{"compound": "LaPbSbO6", "space_group": "P312", "method": "SevenNet-l3i5 (machine-learned potential)", "bulk modulus K [GPa]": 118}
{"compound": "orthorhombic As3Fe2Ti2Zr2", "space_group": "Amm2, orthorhombic", "method": "PET-OMat-S (machine-learned potential)", "remark": "doubtful: it relaxed to a cell whose proportions differ from the given one's by over 8%", "bulk modulus K [GPa]": 139}
{"compound": "orthorhombic MoP", "space_group": "Pnma, orthorhombic", "method": "PBEsol", "bulk modulus K [GPa]": 222, "measured": "MoP (WC-type hexagonal, P-6m2): bulk modulus 213 GPa (powder, 300 K, high-pressure synchrotron XRD)"}
{"compound": "monoclinic Pb3Pd8Sn", "space_group": "Pm, monoclinic", "method": "PET-MAD-S 1.6 (machine-learned potential)", "bulk modulus K [GPa]": 107}
{"compound": "trigonal Al6Cu2MoNb3", "space_group": "P3m1, trigonal", "method": "PET-OMat-S (machine-learned potential)", "bulk modulus K [GPa]": 144}
{"compound": "cubic Al3GaSb4", "space_group": "P-43m, cubic", "method": "PBEsol", "bulk modulus K [GPa]": 54}
{"compound": "trigonal AuBiCuIn", "space_group": "P3m1, trigonal", "method": "PET-MAD-S 1.6 (machine-learned potential)", "bulk modulus K [GPa]": 80}
{"compound": "trigonal Co2Ni9Pt", "space_group": "P-3m1, trigonal", "method": "MACE-MPA-0 (machine-learned potential)", "bulk modulus K [GPa]": 220}
{"compound": "SnGe3Se8", "space_group": "C2", "method": "r2SCAN", "bulk modulus K [GPa]": 18}
{"compound": "Rb2LaOsO6", "space_group": "Fm-3m", "method": "PBEsol", "bulk modulus K [GPa]": 117}
{"compound": "SrCa5HfO8", "space_group": "Immm", "method": "PBEsol", "bulk modulus K [GPa]": 105}
{"compound": "CuTa2O6", "space_group": "P-1", "method": "PBEsol", "remark": "not the ground state", "bulk modulus K [GPa]": 107}
{"compound": "TiVN", "space_group": "P3m1", "method": "PET-OMat-S (machine-learned potential)", "bulk modulus K [GPa]": 193}
{"compound": "Th4Cu3AgAs4O4", "space_group": "I-42m", "method": "MACE-MPA-0 (machine-learned potential)", "bulk modulus K [GPa]": 127}
{"compound": "tetragonal Cd6LaY", "space_group": "P4/mmm, tetragonal", "method": "HSE06", "bulk modulus K [GPa]": 57}
{"compound": "Ti4SiC2S", "space_group": "P-6m2", "method": "PBEsol", "bulk modulus K [GPa]": 184}